Hf2RuRh in Fm-3m; r²SCAN; lattice parameter a: 6.483 Å
CaYPt4In2 in P-6m2; r²SCAN; lattice parameter a: 4.553 Å; lattice parameter c: 9.038 Å
Ag7Al in Pmmm, Zn_Ag (site 3 of 4), on 1 of 28 sublattice sites; r²SCAN; lattice parameter a: 2.911 Å; b lattice parameter: 5.855 Å; lattice parameter c: 7.932 Å; average bond length at the dopant site (12 nearest neighbors): 2.869 Å; per-atom volume change ΔV/V0: -0.620 %
Ba2MgAu3Ge4 in P-4m2, Bi_Ge (site 1 of 3), on 1 of 16 sublattice sites; r²SCAN; lattice parameter a: 4.596 Å; lattice parameter c: 11.10 Å; average bond length at the dopant site (4 nearest neighbors): 2.860 Å; per-atom volume change ΔV/V0: 1.673 %
HfPtAl in P-62m; r²SCAN (remark: doubtful: the cells may differ in a second way, such as a distortion that only some of them made, so their differences needn't come from the stated change); lattice parameter a: 7.090 Å; lattice parameter c: 3.583 Å; mean NN distance: 2.668 Å; avg. distance from Hf to its 11 NNs: 2.944 Å
Zr3Ir in C2, Cu_Ir, on 1 of 8 sublattice sites; r²SCAN; lattice parameter a: 12.12 Å; b lattice parameter: 10.85 Å; lattice parameter c: 5.706 Å; average bond length at the dopant site (8 nearest neighbors): 2.838 Å; per-atom volume change ΔV/V0: -0.174 %
Hf3Pd4Bi2Sb2 in Fmm2, Sc_Hf (site 2 of 2), on 1 of 9 sublattice sites; r²SCAN; lattice parameter a: 8.997 Å; b lattice parameter: 8.960 Å; lattice parameter c: 12.77 Å; average bond length at the dopant site (4 nearest neighbors): 2.733 Å; per-atom volume change ΔV/V0: 0.152 %
LaZr4Se8 in R-3m, Te_Se (3-fold site), on 1 of 16 sublattice sites; r²SCAN; lattice parameter a: 7.618 Å; lattice parameter c: 21.20 Å; average bond length at the dopant site (3 nearest neighbors): 2.907 Å; per-atom volume change ΔV/V0: 0.463 %
MnRh2Sb in I4/mmm; r²SCAN; lattice parameter a: 4.160 Å; lattice parameter c: 7.071 Å; ρ_calc: 10.38 g/cm^3; mean NN distance: 2.730 Å; minimum interatomic distance: 2.730 Å
LaO3 in Cmcm; r²SCAN; lattice parameter a: 4.077 Å; b lattice parameter: 12.55 Å; lattice parameter c: 4.198 Å; ρ_calc: 5.780 g/cm^3; mean NN distance: 1.827 Å; minimum interatomic distance: 1.318 Å
ordered Mg0.25Cd0.75Te in Pmm2, I_Te (next to 4 Cd), 6.25% I doping; r²SCAN; lattice parameter a: 4.664 Å; b lattice parameter: 9.266 Å; lattice parameter c: 6.566 Å; average bond length at the dopant site (4 nearest neighbors): 3.087 Å; per-atom volume change ΔV/V0: 1.691 %
FeSi-type RuSi, Pd_Si, 25% Pd doping; r²SCAN; lattice parameter a: 4.759 Å; average bond length at the dopant site (13 nearest neighbors): 2.740 Å; per-atom volume change ΔV/V0: 3.379 %
YAu2In in P63/mmc; r²SCAN; lattice parameter a: 4.719 Å; lattice parameter c: 9.011 Å; ρ_calc: 11.42 g/cm^3; mean NN distance: 2.902 Å; minimum interatomic distance: 2.844 Å
Cs2LiCrI6 in P-3m1; r²SCAN; lattice parameter a: 8.170 Å; lattice parameter c: 6.989 Å
cubic antiperovskite Sr3SnO; r²SCAN; lattice parameter a: 5.152 Å; ρ_calc: 4.827 g/cm^3; mean NN distance: 2.789 Å; avg. distance from Sr to its 2 NNs: 2.576 Å [observed: a = 5.139 Å (cubic antiperovskite, single crystal, literature diffraction value), density 4.78 g/cm³ (perovskite type)]
ZrGe in Pnma; r²SCAN; lattice parameter a: 7.110 Å; b lattice parameter: 3.908 Å; lattice parameter c: 5.414 Å